Calculated properties

We ran DFT-r2SCAN on the (100) surface of ZnBe3Te4 [P-43m] and found that its γ_surf is 0.62 J m⁻².
When Mg2Si2As3P [C2, No. 5] is calculated with r2SCAN with the gap of HSE06, with independent particles, the thin-film extinction coefficient (k) at λ = 365 nm is 1.19 and the Re(ñ) of the film at 365 nm is 4.22.
We ran DFT-r2SCAN on Ag3Ge5P6 [I-43m, No. 217] and found that its mean atomic volume is 19.9 Å^3/atom. In the lab, Ag3Ge5P6 (I-43m) shows a volume of 19.64 Å³/atom (diffraction).
When BaSr3Ti4O12 [P4/mmm, No. 123] (gap: own, wavelength: 589, thickness: 500) is calculated with r2SCAN with independent particles and r2SCANh's gap, where absorption reaches 1 per μm (remark: by direct transitions alone, 0.33 eV above the indirect gap), the absorption onset (α = 1 μm⁻¹) is 3.40 eV.
We ran DFT-r2SCAN on the (20-1) face of DyPt8P2 [C2/m, No. 12] and found that its γ_surf is 1.30 J m⁻².
When hexagonal PtPb is calculated with DFT-r2SCAN, the shear modulus is 34 GPa and the Young's modulus of elasticity is 93 GPa.
We ran DFT-HSE06 on Hg2CdO2(SO4) [P-1, No. 2] and found that its calculated direct band gap is 3.27 eV.
We ran r2SCAN+rVV10 on the (01-12) surface of Th2N2S [P-3m1] and found that its γ_surf is 1.31 J m⁻².